First-principles data

Al$_2$Ti$_5$N$_3$ (R-3m), no spin by r2SCAN => cell volume per atom 12.3 Å^3/atom
Sr$_3$CaV$_{12}$O$_{32}$ (C2/m) by r2SCAN+U => cell volume per atom 13.9 Å^3/atom
Ta5Pd2 (I4/mmm) by r2SCAN => cell volume per atom 17.2 Å^3/atom
KLi$_2$PTe$_4$ (I-42m) by r2SCAN+rVV10 => cell volume per atom 30.8 Å^3/atom
NaSmCoWO6 (P21) by r2SCAN+U => cell volume per atom 11.8 Å^3/atom
K$_8$Pb$_3$ZnCl$_{16}$ (C2/m) by r2SCAN+rVV10 => cell volume per atom 29.4 Å^3/atom
Mg$_6$GaSn$_2$ (Immm) by r2SCAN => cell volume per atom 24.5 Å^3/atom
BaBeSiO$_4$ (Cm) by r2SCAN => cell volume per atom 13.7 Å^3/atom
Nb$_3$Se$_4$ (P6$_3$/m) by PBEsol => cell volume per atom 21.2 Å^3/atom [experiment: volume = 21.48 Å³/atom (diffraction)]
Sr$_3$Rh$_4$Ga$_4$ (I-43m) by r2SCAN => cell volume per atom 21.1 Å^3/atom
Al₁₅BiAg₁₆Se₈S₂₄ (#1) by r2SCANh => cell volume per atom 22.4 Å^3/atom
V$_{12}$Ga$_3$Ge (Pmmm) by r2SCAN => cell volume per atom 13.4 Å^3/atom